compound & space group & system & theory & remark & volume [Å³ per atom] & measured \\
\hline
Ge$_3$Si$_2$ & #166 & - & hybrid DFT (HSE06) & - & 21.7 & - \\
2H-barium nickel trioxide & P63/mmc, No. 194 & - & MACE-MPA-0 (machine-learned potential) & - & 13.7 & volume 13.20 Å³/atom (diffraction) \\
Cd$_2$SeTe & #122 & - & WC & - & 30.8 & - \\
BiS$_2$Te & #5 & - & DFT (LDA) & - & 27.9 & - \\
Ta$_3$W & #223 & - & r2SCAN+SOC & - & 17.8 & - \\
Al$_2$NP & #26 & at 8 GPa & DFT-PBEsol & - & 13.9 & - \\
theta-Al$_2$O$_3$ & - & - & DFT (LDA) & - & 9.2 & volume 9.37 Å³/atom (diffraction) \\
rhombohedral lanthanum orthochromite & - & - & DFT-PBEsol & not the ground state & 11.5 & volume 11.79 Å³/atom (diffraction) \\
AlCu$_2$Ni$_2$ & #139 & -1% equibiaxial strain in (001) & PET-OMat-S (machine-learned potential) & - & 11.7 & - \\
Na$_2$O$_4$RbSb & #121 & - & r2SCAN+D3(BJ) & - & 16.6 & - \\
AsCa$_3$Na$_3$Sb$_2$ & #189 & - & DFT-PBEsol & - & 26.9 & - \\
Si$_2$TaTi & #71 & - & DFT (r2SCAN) & - & 15.0 & - \\
PtSe2Br6 & P-1 & - & PET-OMat-S+D3(BJ) (machine-learned potential) & - & 30.4 & - \\
Ni$_3$Pb & #194 & - & DFT-PBEsol & - & 13.2 & - \\
InLaO$_3$ & #167 & - & DFT (r2SCAN) & - & 14.1 & InLaO3 (Pnma): volume 13.97 Å³/atom (295 K, diffraction) \\
rock-salt TiC & Fm-3m & -1% uniaxial strain along [111] & TM & - & 10.0 & unstrained TiC (Fm-3m): volume 10.13 Å³/atom (diffraction) \\
BaPd$_2$ & #191 & - & PET-OMat-S (machine-learned potential) & - & 27.0 & - \\
orthorhombic PW & - & +1% uniaxial deformation along [100] & DFT-PBEsol & - & 14.3 & unstrained PW (Pnma): volume 14.39 Å³/atom (diffraction) \\
SZr & #129 & - & PET-OMat-S (machine-learned potential) & - & 18.1 & volume 19.88 Å³/atom (diffraction) \\
Cd$_3$MgSeTe$_3$ & #156 & -1.5% uniaxial deformation along [11$\bar{2}$0] & hybrid DFT (HSE06) & - & 33.1 & - \\
L12-ordered Fe$_3$Pt & - & - & MEAM (force field) & - & 12.6 & volume 12.97 Å³/atom (diffraction) \\
Al$_7$GaN$_8$ & #65 & -2% equibiaxial strain in (001) & DFT-PBEsol & - & 8.1 & - \\
Mo$_3$Ti$_5$ & #25 & - & hybrid DFT (HSE06) & - & 16.3 & - \\
Ni$_3$Pt & #166 & - & vdW-DF2 & - & 13.6 & - \\